First-principles data

We ran PBEsol on CePdBi (P63/mmc) (on the lattice of CePdSb) (remark: without LO-TO splitting) and found that its maximum zone-center phonon frequency (no LO-TO splitting) is 201 cm⁻¹.
We ran LDA on tetragonal Tl2HgSiSe4 (No. 121) (applied [110]–[001] shear of +3.6%) (remark: without LO-TO splitting) and found that its maximum zone-center phonon frequency (no LO-TO splitting) is 390 cm⁻¹.
When hexagonal scandium oxide (No. 194) (using the In2O3 cell parameters) is calculated with LDA (remark: without LO-TO splitting), the maximum zone-center phonon frequency (no LO-TO splitting) is 594 cm⁻¹. In the lab, unstrained Sc2O3 (Ia-3) shows a highest zone-centre phonon of 669 cm⁻¹ (powder, Raman).
When orthorhombic SrEuIr4Ge4 (No. 65) is calculated with MACE-MPA-0 (machine-learned potential) (remark: without LO-TO splitting), the maximum zone-center phonon frequency (no LO-TO splitting) is 228 cm⁻¹.
When tetragonal Zr2Co (No. 140) is calculated with PET-OMat-S (machine-learned potential) (remark: without LO-TO splitting), the maximum zone-center phonon frequency (no LO-TO splitting) is 197 cm⁻¹.
When orthorhombic Ag3Al5 (No. 25) is calculated with PET-MAD-S 1.6 (machine-learned potential) (remark: without LO-TO splitting), the maximum zone-center phonon frequency (no LO-TO splitting) is 314 cm⁻¹.
We ran PBEsol on V2IrC (R3m) (remark: without LO-TO splitting) and found that its maximum zone-center phonon frequency (no LO-TO splitting) is 756 cm⁻¹.
We ran PBEsol on orthorhombic NbAuZn (No. 63) (remark: without LO-TO splitting) and found that its maximum zone-center phonon frequency (no LO-TO splitting) is 205 cm⁻¹.
When orthorhombic Cu2CdGeS2Se2 (No. 42) (biaxial ε_∥ = -1.2%, (001) plane) is calculated with CAM-B3LYP (remark: without LO-TO splitting), the maximum zone-center phonon frequency (no LO-TO splitting) is 372 cm⁻¹.
We ran r2SCAN on tetragonal NaLiGa2S4 (No. 82) (remark: without LO-TO splitting) and found that its maximum zone-center phonon frequency (no LO-TO splitting) is 365 cm⁻¹.
When Cu2InGaO4 (Pmma) is calculated with PBEsol (remark: without LO-TO splitting), the maximum zone-center phonon frequency (no LO-TO splitting) is 723 cm⁻¹.
We ran optB88-vdW on orthorhombic silicon monotelluride (No. 36) (remark: without LO-TO splitting) and found that its maximum zone-center phonon frequency (no LO-TO splitting) is 477 cm⁻¹.
We ran PBEsol on hexagonal SrCaNCl (No. 186) (remark: without LO-TO splitting) and found that its maximum zone-center phonon frequency (no LO-TO splitting) is 481 cm⁻¹.
When tetragonal CuTlTe2 (No. 122) (biaxial ε_∥ = -0.5%, (001) plane) is calculated with r2SCAN (remark: without LO-TO splitting), the maximum zone-center phonon frequency (no LO-TO splitting) is 170 cm⁻¹.
When trigonal CsPbBiBr6 (No. 149) is calculated with r2SCAN (remark: without LO-TO splitting), the maximum zone-center phonon frequency (no LO-TO splitting) is 150 cm⁻¹.
When tetragonal NaMgSbO4 (No. 82) (at 20 GPa) is calculated with HSE06 (remark: without LO-TO splitting), the maximum zone-center phonon frequency (no LO-TO splitting) is 795 cm⁻¹.
When Ni2In3 (P-3m1) is calculated with BEEF-vdW (remark: without LO-TO splitting), the maximum zone-center phonon frequency (no LO-TO splitting) is 191 cm⁻¹.
When Pt8Ag (I4/mmm) is calculated with EAM (force field) (remark: without LO-TO splitting), the maximum zone-center phonon frequency (no LO-TO splitting) is 176 cm⁻¹.
When monoclinic PbCdSn2Se4 (No. 10) is calculated with LDA (remark: without LO-TO splitting), the maximum zone-center phonon frequency (no LO-TO splitting) is 154 cm⁻¹.
When ZnSnF6 (R-3) (+3% biaxial strain in the (0001) plane) is calculated with r2SCAN (remark: without LO-TO splitting), the maximum zone-center phonon frequency (no LO-TO splitting) is 622 cm⁻¹.
We ran HSE06 on InAl4Sb3As2 (I-4m2) (remark: without LO-TO splitting) and found that its maximum zone-center phonon frequency (no LO-TO splitting) is 355 cm⁻¹.
We ran MACE-MPA-0 (machine-learned potential) on triclinic copper metavanadate (No. 2) (remark: without LO-TO splitting) and found that its maximum zone-center phonon frequency (no LO-TO splitting) is 869 cm⁻¹.
When monoclinic TaNbVN3 (No. 8) is calculated with PET-OMAD-S (machine-learned potential) (remark: without LO-TO splitting), the maximum zone-center phonon frequency (no LO-TO splitting) is 660 cm⁻¹.
When monoclinic Ge4C (No. 12) is calculated with PET-OMat-S (machine-learned potential) (remark: without LO-TO splitting), the maximum zone-center phonon frequency (no LO-TO splitting) is 619 cm⁻¹.